Computed values

Calculations on sulfur-site arsenic (site 2 of 2) in 4H-SnS2 in P6_3mc (1 of 16 replaced) with PBE+D3(BJ) yield an a of 3.664 Å, a c of 11.62 Å, an average of the 3 shortest interatomic distances from the doping site of 2.742 Å and a relative change in volume per atom of 0.114 %.

Calculations on ordered Mg0.25Zn0.75O in Cm with SevenNet-l3i5 (machine-learned potential) yield a formation enthalpy of -1.74 eV/atom.

Calculations on a film with its surfaces parallel to the (0001) planes of FeCo2 (around 12 Å thick, {111} surface in the parent cubic setting) with rSCAN yield a D(E) averaged from about 0.2 eV below to about 0.2 eV above EF of 1.049 states/eV per atom, a spin polarization near the Fermi level of -73.34 % and a highest spin moment of any atom of 2.847 μB.

With DFT (PBE), we obtain for oxygen-site phosphorus (2-fold site) in Al2O3 in Pnnm (dopant: P, 8.33%) a total magnetization of the cell of 1 μB and a highest spin moment of any atom of 0.346 μB.

With HSE06@PBE, we obtain for the (110) facet of GaTaO4 in I4_1/amd (thickness t = 4.5 Å) a calculated E_gap of 4.20 eV. In the lab, bulk GaTaO4 (P2/c) shows a band gap of 4.61 eV (powder, diffuse reflectance).

With revPBE, we obtain for the (10-10) facet of hcp Al (thickness t = 4.9 Å) a work function Φ of 3.93 eV. In experiments on Al (Fm-3m), the work function is 4.24 eV (298 K, contact potential difference).

Calculations on Ti2AlC MAX phase in P6_3/mmc with DFT (PBEsol) yield a formation enthalpy of -0.76 eV/atom.

With DFT (PBEsol), we obtain for ordered Hf0.5Zr0.5O2 in I4_1/a a formation enthalpy of -3.59 eV/atom.

Calculations on boron-site phosphorus (site 1 of 3) in hP12-WB2 (1 of 32 replaced) with PET-OMat-S (machine-learned potential) yield a substitutional energy of 1.55 eV.

Calculations on the (101) surface of NbS2 in P42/mnm (8.7 Å film) with DFT (PBEsol) yield a surface energy σ of 0.51 J/m².

With r²SCAN+rVV10, we obtain for Al substituting for Si (next to 3 N and 1 O) in BaSi6N8O in Cm (1 in 12) a total magnetization of the cell of 1 μB and a highest spin moment of any atom of 0.113 μB.

With revTPSS, we obtain for oxygen-site phosphorus (next to 1 Nb) in B-Nb2O5 (1 of 20 replaced) (remark: doubtful) a total magnetization of the cell of 0.452 μB and a highest spin moment of any atom of 0.171 μB.

With DFT-LDA, we obtain for the (101) facet of Bi2O2Se in I4/mmm (thickness t = 3.7 Å) an ionization energy of 5.37 eV. Experiment gives Bi2O2Se (I4/mmm) an ionisation energy of 5.1 eV (n-type, valence band level).

Calculations on ordered Sn0.25Ge0.375Si0.375 in P3m1 with GFN1-xTB (tight binding) yield a bulk modulus B0 of 68 GPa.

With HSE06 hybrid DFT, we obtain for zinc-blende AlP in F-43m a calculated maximum bandgap in the neighbourhood of the Fermi energy of 2.303 eV and a calculated energy separation between the highest filled and lowest empty states of 2.303 eV. In experiments on it, the band gap is 2.45 eV (300 K).

With HSE06@PBE, we obtain for the (11-20) facet of CdZn2Se3 in P3m1 (thickness t = 6.2 Å) a CBM depth below vacuum of 3.80 eV.

With HSE06@PBE, we obtain for ordered Al0.75In0.25N in P-43m a calculated maximum bandgap in the neighbourhood of the Fermi energy of 3.542 eV and a calculated energy separation between the highest filled and lowest empty states of 3.542 eV.

Calculations on SnGeO4 in I-4m2 with DFT (PBE) yield a volume of 12.5 Å³/atom.

With PBEsol+D3(BJ), we obtain for aluminum-site tin in Ga2AlAsSb2 in Imm2 (1 of 5 replaced) (remark: doubtful: it includes the strain energy of another functional's geometry) a substitutional energy of 1.01 eV.

With PBE+D3(BJ), we obtain for NbSeSBr2 in P-1 a volume of 24.7 Å³/atom.

With DFT (PBEsol), we obtain for the (110) facet of Ti2CN in P4/mmm (thickness t = 8.5 Å) a mean NN distance of 2.058 Å, a distance between the top and bottom atomic planes of the slab of 6.493 Å and a shortest interatomic distance of 1.973 Å.

With DFT (PBE), we obtain for a neutral titanium antisite on the tantalum site in TaTi3Si4 in Pmmm (supercell size: 32 atoms, reference: pure elements) (remark: doubtful: it includes the strain energy of another functional's geometry) an energy of formation of -0.65 eV.

With DFT-LDA, we obtain for the (001) facet of rock-salt PbSe in Fm-3m (thickness t = 18.6 Å) a CBM depth below vacuum of 4.06 eV. Experimentally, PbSe (Fm-3m) has an electron affinity of 4.2 eV.

With PET-OMat-S (machine-learned potential), we obtain for the (100) facet of YCo2Ge2 in I4/mmm (thickness t = 3.9 Å) a surface energy σ of 1.48 J/m².